DFT results

crystal, space group, case, functional, remark, result, experimental value
InHg₂AgSeS₃, Cm, -, r²SCAN, -, average distance between S and its 4 nearest neighbours 2.546 Å; average distance between Se and its 4 nearest neighbours 2.677 Å, -
cadmium mercury zinc sulfide CdHg₂ZnS₄, Cm, -1% uniaxial strain along [100], PBEsol, without LO-TO splitting, maximum zone-center phonon frequency (no LO-TO splitting) 314 cm-1, -
gold oxide Au₄O₃, I4₁/amd, -, PBEsol, -, formation enthalpy 0.11 eV atom⁻¹, -
Sc-Ni-Ga-Al compound Sc₃NiGa₂Al₃, P6̄2m, -, PET-OMat-S (machine-learned potential), -, volume per atom 17.3 Å3/atom, -
AlGa₂PAs₂, P3m1, -, PET-OMat-S (machine-learned potential), without LO-TO splitting, maximum zone-center phonon frequency (no LO-TO splitting) 397 cm-1, -
lithium scandium tin oxide LiScSn₂O₆, R3, +1.2% uniaxial strain along [0001], r²SCAN+rVV10, -, strain energy 0.998 meV atom⁻¹; uniaxial stress σ (positive in tension) 2.351 GPa, -
HgZnCd₂Be₂S₆, Cm, +2.25% shear strain between [100] and [010], HSE06, -, calculated minimum direct band gap 2.354 eV, -
Zn₂MgSeTe₂, Imm2, +6.75% shear strain between [100] and [010], r²SCAN, without LO-TO splitting, maximum zone-center phonon frequency (no LO-TO splitting) 272 cm-1, -
V-Cr compound VCr₂, I4/mmm, -, BLYP, -, volume per atom 12.5 Å3/atom, -
rhodium cadmium antimonide Rh₃Cd₂Sb, P3̄m1, -, HSE12s+SOC, -, electronic density of states near the Fermi level (within about 0.2 eV) 0.463 states/eV per atom, -
PtGeS2Se, C2/m, -, optB88-vdW, -, volume per atom 23.3 Å3/atom, -
La₂MgGeO₆, R3̄, +2% uniaxial strain along [11-20], PBEsol, -, "lowest optical phonon frequency at Γ (imaginary shown as negative) 16.58 cm-1; ε∞ (isotropic average) 4.782; n_avg (long-wavelength limit, mean over directions) 2.187", -
MgCd2HgSe4, I-42m, +2.4% biaxial strain in the (001) plane, PBEsol, -, strain energy 3.917 meV atom⁻¹; mean in-plane stress (negative in compression) 0.928 GPa, -
AlCdSbSe, R3m, on the lattice of CdAlSbS, r²SCAN, doubtful, "ε∞ (isotropic average) 8.004; n_avg (long-wavelength limit, mean over directions) 2.829", -
Ga₇P₃As₂Sb₂, R3m, -, mBEEF, -, calculated band gap Eg 0.00 eV, -
magnesium mercury telluride Mg₃HgTe₄, P4̄3m, -1.5% uniaxial strain along [001], PBEsol, -, strain energy 0.469 meV atom⁻¹; uniaxial stress σ (positive in tension) -0.291 GPa, -
Zn2SnSiAs4, I-42m, -0.8% biaxial strain in the (001) plane, PBEsol, -, lowest optical phonon frequency at Γ (imaginary shown as negative) 62.83 cm-1, -
Ca₂Ge₃O₈, C2/m, -, HLE17, -, calculated band gap Eg 3.99 eV, -
hcp Au, P6₃/mmc, +1% uniaxial strain along [11-20], OFR2, -, volume per atom 17.2 Å3/atom, unstrained Au (P63/mmc): volume = 17.77 Å³/atom (diffraction)
Ti-Nb-Al compound TiNb₂Al₉, Fmmm, at 2.5 GPa, LDA (VWN), -, calculated band gap Eg 0.00 eV, -
Hf2Zr2O, P-3m1, -, HSE06, -, volume per atom 18.8 Å3/atom, -
AlSCl, C2/m, -, r²SCAN+rVV10, -, volume per atom 23.6 Å3/atom, -
Cd3PbSe4, R3m, -, optB88-vdW, -, formation enthalpy -0.51 eV atom⁻¹, -
Hf-Al compound Hf₅Al, Cmmm, -, PET-MAD-S 1.6 (machine-learned potential), -, incompressibility 93 GPa, -
strontium nickel oxide SrNiO₃, Pm3̄m, -, PBEsol, doubtful, net spin moment 0.21 μ_B/atom, -
Sc2CuAgSe4, Cm, at 6 GPa, r²SCAN, -, volume per atom 20.3 Å3/atom, -
eta-AuSn4, Ccce, -, r²SCAN+D3(BJ)+SOC, -, formation enthalpy 0.00 eV atom⁻¹, AuSn4 (Aea2): formation enthalpy = -39.5 kJ/mol (by solution calorimetry)
tin silicide Sn₃Si₇, I4̄m2, -1.5% uniaxial strain along [110], vdW-DF-cx, "doubtful: the average over energy may be far from the value at the Fermi level itself, and can even change the other way", electronic density of states near the Fermi level (within about 0.2 eV) 0.136 states/eV per atom, -
Ga₂BAs₃, Imm2, on the lattice of Ga2BP3, PBEsol, -, lowest optical phonon frequency at Γ (imaginary shown as negative) 53.94 cm-1, -
Mg2SeTe, P4/mmm, -, N12, doubtful, total (electronic + ionic) dielectric constant 39.7, -
vanadium niobium carbide VNbC₂, P6̄m2, -, HISS, without LO-TO splitting, maximum zone-center phonon frequency (no LO-TO splitting) 802 cm-1, -
Ca₄P₂HI, R3̄m, -, r²SCAN+SOC, -, calculated minimum direct band gap 2.182 eV, -